{"compound": "HfTa2W4N7", "space_group": "C2/m", "method": "DFT (PBE)", "volume [Å³/atom]": 10.9}
{"compound": "Zn2Sn2C3", "space_group": "R3m", "method": "optB88-vdW", "volume [Å³/atom]": 15.2}
{"compound": "InGaS3", "system": "2D form", "method": "PBEsol+SOC", "remark": "doubtful", "electron affinity [eV]": 6.05}
{"compound": "monoclinic Li2MnO3", "system": "uniaxial [010] strain of +1.6%", "method": "HSE03", "calculated smallest direct gap [eV]": 3.952, "largest spin moment on one atom [μB]": 2.876, "measured": "unstrained Li2MnO3 (C2/m): band gap = 2.17 eV (powder, diffuse reflectance), ordered moment = 2.296 μB (single crystal, for Mn, 10 K, single-crystal neutron diffraction)"}
{"compound": "MgCdZn4O6", "space_group": "P3m1", "method": "MACE-MPA-0 (machine-learned potential)", "elastic constant C44 [GPa]": 28.06, "Poisson's ratio (Hill average)": 0.366, "longitudinal speed of sound in a polycrystal [km/s]": 5.540, "transverse speed of sound in a polycrystal [km/s]": 2.546, "elastic Debye temperature [K]": 362.8}
{"compound": "CdAs2O6", "space_group": "P-31m", "system": "+2% biaxial strain parallel to (0001)", "method": "DFT (PBEsol)", "lattice constant a [Å]": 4.978, "lattice constant c [Å]": 4.805, "density [g/cm³]": 5.770, "mean distance to the nearest neighbour [Å]": 1.920, "shortest distance from As to its first shell of neighbours [Å]": 1.869, "longest distance from As to its first shell of neighbours [Å]": 1.869, "measured": "unstrained CdAs2O6 (P-31m): a = 4.827, c = 4.866 Å (293 K, diffraction)"}
{"compound": "Mg6Zn2CN", "space_group": "P4/mmm", "method": "PET-OMat-S (machine-learned potential)", "elastic constant C44 [GPa]": 44.69}
{"compound": "HfSe2", "space_group": "P63/mmc", "method": "PET-MAD-S 1.6 (machine-learned potential)", "remark": "doubtful: it includes the strain energy of another functional's geometry", "energy relative to the octahedral (1T) structure [meV/atom]": 204.1}
{"compound": "cotunnite-type CaF2", "method": "HSEsol", "calculated band gap [eV]": 9.92, "measured": "CaF2 (Fm-3m): band gap = 12.0 eV"}
{"compound": "B6N5Sb", "space_group": "R32", "method": "GFN1-xTB (tight binding)", "remark": "doubtful: it relaxed to a cell whose proportions differ from the given one's by over 8%; without LO-TO splitting", "highest zone-center phonon frequency [cm-1]": 1384}
{"compound": "LaYO3", "space_group": "P-3m1", "system": "under biaxial strain of +3% in the (0001) plane, other dimensions fixed", "method": "PET-OMat-S (machine-learned potential)", "energy relative to the unstrained cell [meV/atom]": 26.27, "mean in-plane stress, positive in tension [GPa]": 8.586}
{"compound": "ZrSiO4", "space_group": "I-4m2", "method": "r2SCAN+rVV10", "volume [Å³/atom]": 11.4, "measured": "ZrSiO4 (I41/amd): volume = 10.99 Å³/atom (diffraction)"}